Calculated properties

Within PBE, the (110) surface of IrTe2 (C2/m, #12) (9.3-Å-thick slab) is found to have a calculated band gap E_g of 0.00 eV. In experiments on bulk IrTe2 (C2/m), the band gap is 0 eV (a metal, no gap).
The (11-20) surface of ordered CuIn0.5Al0.5O2 (P-3m1, #164) (4.6-Å-thick slab) was studied in PBEsol+U (remark: doubtful: it includes the strain energy of another functional's geometry), where its surface energy equals 1.19 J/m2.
Sn2NBr (Pmn21) was studied in PET-MAD-S 1.6+D3(BJ) (machine-learned potential), where its cell volume per atom equals 22.6 A^3/atom.
Within r2SCAN, a neutral missing magnesium atom in wurtzite MgTe (calculated in a cell of 36 atoms) is found to have a calculated largest energy gap near the Fermi level of 2.777 eV and a calculated HOMO-LUMO gap of 0.000 eV. In the lab, undoped MgTe (β, wurtzite, P63mc) shows a band gap of 3.49 eV (direct).
Within HSE06, a 2D sheet of Zn2PBr (R3m, #160) (number of layers: 3) (remark: doubtful: the run may have ended in a false, metastable or unconverged electronic or spin state) is found to have a valence band maximum below the vacuum level of 4.53 eV.
Neutral iron on the palladium site in FePd (R-3m, #166) (calculated in a cell of 32 atoms) was studied in PBE, where its average nearest-neighbor outward relaxation at the defect site equals -0.034 Å and its maximum displacement of a host atom from its unrelaxed position equals 0.051 Å.
Within PBEsol, SnSi5 (Imm2, #44) is found to have a cell volume per atom of 22.1 A^3/atom.
Within WC, the (11-20) surface of SnSi4C3Ge2 (R3m, #160) (5.3-Å-thick slab) is found to have an electron work function of 4.43 eV.